| crystal | space group | system | experimental value | theory | remark | V/N [Å³ per atom] |
|---|---|---|---|---|---|---|
| NiPt2Pd3Ge3 | Pm | - | - | r²SCAN | - | 14.7 |
| Sn2InCu3Ag2 | Pm | under biaxial strain of -1% in the (100) plane | - | r²SCAN | - | 17.8 |
| ordered Hf0.5Zr0.25Ti0.25O2 | Pm | - | - | GGA-PBEsol | - | 11.1 |
| MnFeCo3Pd3 | R-3m | - | - | GGA-PBEsol | - | 12.6 |
| CrTeMo2O12 | I4mm | - | - | GGA-PBE | - | 15.0 |
| rock-salt TiN | - | ε_[001] = +1.5%, uniaxial | unstrained TiN (Fm-3m): volume 9.51 Å³/atom (diffraction) | GGA-PBEsol | - | 9.4 |
| InB5N6 | P3m1 | - | - | GGA-PBE | - | 7.5 |
| cubic CrTlF3 | - | - | - | MACE-MPA-0 (machine-learned potential) | doubtful: it relaxed to a cell whose proportions differ from the given one's by over 8% | 15.9 |
| Ta4WN5 | P-6m2 | -1% uniaxial strain along [0001] | - | r²SCAN | - | 10.6 |
| NbHf3C4 | Pm-3m | - | - | LDA | - | 11.6 |
| Bi2Zn4S | P4/mmm | - | - | LDA | - | 23.2 |
| ordered Ba0.5Sr0.5ZrO3 | P4/mmm | under biaxial strain of -3% in the (001) plane | - | LDA | - | 13.3 |
| AlFe2BiO6 | R3 | under biaxial strain of -0.8% in the (0001) plane | - | GGA-PBE | - | 11.2 |
| Sn4Ni4CuAg7 | Pm | under biaxial strain of +1% in the (010) plane | - | MACE-MPA-0 (machine-learned potential) | - | 17.1 |
| IrLi2S3 | C2/m | - | - | GGA-PBE | doubtful: it relaxed to a cell whose proportions differ from the given one's by over 8% | 22.3 |
| Al2Ta3Ti3C4 | P3m1 | - | - | r²SCAN | - | 13.0 |